ordered Sc₀.₆Al₀.₂In₀.₂N in Imm2, orthorhombic was studied in PET-OMat-S (machine-learned potential), where its highest Gamma-point phonon wavenumber of the calculated cell equals 655.1 cm⁻¹ and its ΔH_mix relative to Sc₃In₂N₅ (Immm) and Sc₃Al₂N₅ (Immm) equals 10.24 meV per atom.
A (001) slab of B1 silver chloride (10.9 Å thick) was studied in MACE-MPA-0+D3(BJ) (machine-learned potential), where its surface energy per unit area equals 0.36 J m⁻².
The (110) surface of zinc-blende BP in F-43m (11.3 Å film) was studied in WC, where its IP equals 5.54 eV.
Within DFT-PBE, TiWC in P3m1 is found to have a softest optical mode frequency at q = 0 (negative if unstable) of 178.5 cm⁻¹.
Experimentally, Br3CsTi (P63/mmc) has a volume of 32.27 Å³/atom (diffraction). Br₃CsTi in P6₃/mmc, hexagonal was studied in SCAN (remark: doubtful), where its volume equals 31.7 Å³/atom.
Experimentally, bulk GeO2 (hexagonal, quartz type, P3121) has a band gap of 6.6 eV. Within hybrid DFT (HSE06), a (0001) slab of alpha-quartz germanium dioxide in P3₂21, trigonal (7.7 Å thick) is found to have a theoretical E_gap of 4.22 eV.
Bi incorporated on the Ge sublattice in ordered Si₀.₅Ge₀.₅ in Imm2, orthorhombic (substitution level 1/16) was studied in DFT-PBE, where its theoretical HOMO-LUMO gap equals 0.000 eV.
Within SCAN, HfZrTiN3 in Imm2 is found to have a N(E) within ~0.4 eV of EF of 0.378 states/eV per atom.
Measurements on Zr (α (hcp), P63/mmc) find a mean surface energy of 1.9 J/m². Within DFT (LDA), a (112̄0) slab of hcp zirconium (9.6 Å thick) (remark: doubtful: it includes the strain energy of another functional's geometry) is found to have a surface energy per unit area of 1.92 J m⁻².
As measured, La2O3 (Ia-3) has a volume of 18.62 Å³/atom (diffraction). Within vdW-DF2, A-lanthanum oxide is found to have a volume of 17.8 Å³/atom.
Ge5C3 in Cm was studied in PET-OMat-S (machine-learned potential), where its volume equals 14.8 Å³/atom.
A neutral Ag vacancy (site 1 of 2) in Ag2ReTcO8 in I-4 (24-atom cell) was studied in SCAN, where its total spin magnetic moment of the cell equals 1 μB and its largest local magnetic moment (spin contribution) equals 0.243 μB.
An isolated sheet of Cu₂S₂Se₂W in Fmm2, orthorhombic (2-layer stack) was studied in MACE-MPA-0+D3(BJ) (machine-learned potential), where its cleaving energy equals 0.50 J m⁻².
A (100) slab of Fe₅Ni₂ in C2/m, monoclinic (8.2 Å thick) was studied in DFT-PBEsol, where its N(E) within ~0.2 eV of EF equals 1.129 states/eV per atom, its spin polarisation of the electronic states near the Fermi level equals -44.89 % and its largest local magnetic moment (spin contribution) equals 2.609 μB.
A neutral As vacancy defect in cubic boron arsenide in F4̄3m, cubic (calculated in a cell of 54 atoms) was studied in hybrid DFT (HSE06) (remark: doubtful), where its total spin magnetic moment of the cell equals 1 μB.
AlBN2 in Amm2 was studied in vdW-DF, where its highest Gamma-point phonon wavenumber of the calculated cell equals 1308 cm⁻¹.